First-principles data

Task: estimate the r2SCAN result for B7AsO12 (space group P3_1).
Answer: volumetric mass density 2.81 g/cm³, ΔE vs. competing phases 11 meV per atom and E_coh 6.39 eV atom⁻¹

When CaB6 (Pm-3m) is measured, the volume is 10.17 Å³/atom (diffraction).
Task: estimate the r2SCAN result for calcium boride (space group Pm-3m).
Answer: volume per atom 10 Å^3/atom

Task: estimate the HSE06 result for BaSrCaMoO6 (space group F-43m).
Answer: computed band gap 3.4 eV

Task: estimate the r2SCAN result for Ti2Nb2C3 (space group C2/m).
Answer: volume per atom 12 Å^3/atom